First-principles data

At the MS2 level, In(Al)⁰ in InGa2AlP4 in Amm2 (32-atom simulation cell, with respect to the elemental phases) (remark: doubtful: it includes the strain energy of another functional's geometry) shows a formation energy of 1.12 eV. At the DFT-PBEsol level, CoCuSi2(100) in Pmn2_1 (5.1-Å-thick slab) shows a mean distance to the nearest neighbour of 2.237 Å, a distance between the film's outermost nuclei of 3.451 Å and a shortest distance between two atoms of 2.187 Å. At the MACE-MPA-0 (machine-learned potential) level, Y2TaNbO8 in Immm (remark: doubtful: the cell and its end members may not have kept one structure) shows an energy of mixing from YTaO4 and YNbO4 in the Cmmm structure of -1.225 meV/atom. At the MACE-MPA-0+D3(BJ) (machine-learned potential) level, a neutral Mo vacancy (site 3 of 4) in Mo4S4Se3Te in P3m1 (36-atom cell, from the pure elements) shows a formation energy of 4.38 eV. At the DFT-PBE level, vanadium diboride (VB2) in Cmmm shows a volume of 7.9 Å³ per atom. Experimentally, VB2 (P6/mmm) has a volume of 7.93 Å³/atom (295 K, diffraction). At the BLYP level, Al(Nb)⁰ (11-fold site) in AlNb2 in P6_3/mmc (36 atoms/cell) shows a density of states within about 0.4 eV of the Fermi level of 0.693 states/eV per atom. At the DFT (LDA) level, hcp elemental cadmium(0001) in P6_3/mmc (10.6-Å-thick slab) (remark: doubtful: the k-mesh, or the interpolation on it, may be too coarse) shows a density of states within about 0.2 eV of the Fermi level of 0.220 states/eV per atom. According to rev-vdW-DF2, a sheet of MnFeTe2 in P-4m2 (4 layers) has a density of states within about 0.2 eV of the Fermi level of 0.529 states/eV per atom, a spin polarisation near the Fermi level of 32.02 % and a largest spin moment on one atom of 2.220 μB. According to DFT-PBEsol, Al3P2As in P3m1 has a calculated smallest direct gap of 2.346 eV. According to PBE+D3(BJ), a two-dimensional structure of 1T-platinum(IV) selenide (3-layer stack) has a work function of 4.72 eV. According to LAK, the (11-20) surface of AgInGe2O6 in R-3 (10.4 Å film) has a calculated smallest direct gap of 1.781 eV. At the optB88-vdW level, Al(i)⁰ in GaAlNAs in P3m1 (36-atom simulation cell, with respect to the elemental phases) (remark: doubtful: it includes the strain energy of another functional's geometry) shows a formation energy of -2.14 eV. According to revPBE, Be2YTaSi2 in P-3m1 has a density of states within about 0.2 eV of the Fermi level of 0.186 states/eV per atom. At the DFT-PBE level, In2Ga2N2AsP in Pm shows a lattice constant a of 6.169 Å, a lattice constant b of 11.33 Å, a lattice constant c of 6.521 Å and a β of the conventional cell of 90.02 °. At the DFT-r2SCAN level, AlBNAs(11-20) in R3m (9.8-Å-thick slab) shows a calculated band gap of 1.01 eV. According to HSEsol, YAl2N3 in P-3m1 has a calculated smallest direct gap of 2.571 eV.